Simulation summary

| compound | space group | system | functional | remark | net magnetization [μB per atom] | expt. |
|---|---|---|---|---|---|---|
| hexagonal Re1 Se4 W1 | P-6m2, no. 187 | - | PBE+D3(BJ) | - | 0.1 | - |
| trigonal Cu6 F18 Fe2 Mn1 | P321, no. 150 | - | DFT (r2SCAN) | - | 0.4 | - |
| tetragonal F6 Li1 Ni1 Pt1 | P4_2nm, no. 102 | - | DFT (r2SCAN) | - | 0.1 | - |
| trigonal Re1 Se3 Ta1 Te1 | P3m1, no. 156 | at a pressure of 1.5 GPa | PBE+D3(BJ) | - | 0.0 | - |
| RuFeAl2 | P4/mmm | at 6 GPa | DFT (PBEsol) | doubtful | 0.2 | - |
| orthorhombic Co1 Ni1 Pt2 | Pmmm, no. 47 | (001)-plane biaxial strain: -4.5%, cell clamped out of plane | DFT (PBEsol) | - | 0.7 | - |
| rhombohedral Bi2 Fe1 O6 Ru1 | R3, no. 146 | - | HSE03 | doubtful | 0.4 | - |
| trigonal vanadium disulfide | P-3m1, no. 164 | using the SnS2 cell parameters | HSEsol | - | 0.3 | - |
| trigonal copper gallium oxide | P3m1, no. 156 | +1% biaxial strain parallel to (0001) | LDA+U | - | 0.0 | - |
| κ-phase Hf9W4Co | - | - | DFT (PBE) | - | 0.0 | - |
| Heusler FeCo2Ge | Fm-3m | - | DFT (PBEsol) | - | 1.3 | saturation moment per atom 1.385 μB (full-Heusler) |
| hexagonal As2 Co2 Ir1 Ni1 | P-62m, no. 189 | (0001)-plane biaxial strain: +2%, cell clamped out of plane | DFT (PBE) | - | 0.2 | - |
| KLaV2O7 | P4/mmm | - | DFT (r2SCAN) | - | 0.0 | - |
| orthorhombic Co2 O5 Ti1 | Cmcm, no. 63 | - | DFT (r2SCAN) | - | 0.0 | - |
| rhombohedral Co1 Ni1 W4 | R-3m, no. 166 | at a pressure of 9 GPa | DFT (r2SCAN) | - | 0.3 | - |
| orthorhombic iron antimonate | Cmmm, no. 65 | [010] axis strained uniaxially by -1.2% | hybrid DFT (HSE06) | - | 0.0 | - |